Pt2SeS (space group Fmmm, No. 69), -1.5% axial strain in the [100] direction
functional: DFT-HSE06
calculated band gap: 1.3 eV

MgHgO2 (space group R-3m)
functional: GW (G0W0 from PBE)
calculated band gap: 2.9 eV

MgZn3S4 (space group Amm2)
functional: DFT-r2SCAN
calculated band gap: 2.9 eV
lab value: Zn0.75Mg0.25S (alloy, P63mc): band gap 3.95 eV (film, 300 K, optical transmission)

MgZn2O3 (space group I4/mmm, No. 139), under 3 GPa pressure
functional: DFT-HSE06
calculated band gap: 3.5 eV
lab value: MgZn2O3 (alloy, P63mc): band gap 3.99 eV (film, optical transmission)

Ba3CaSi8 (space group R32)
functional: HISS
calculated band gap: 0.3 eV

Mg5ZnO6 (space group R32, No. 155), -1% (0001) biaxial strain
functional: DFT-HSE06
calculated band gap: 4.5 eV

KAlSe2 (space group C2, No. 5)
functional: DFT-PBEsol
calculated band gap: 2.7 eV

CuIn2 (space group Fm-3m, No. 225)
functional: TM
calculated band gap: 0.0 eV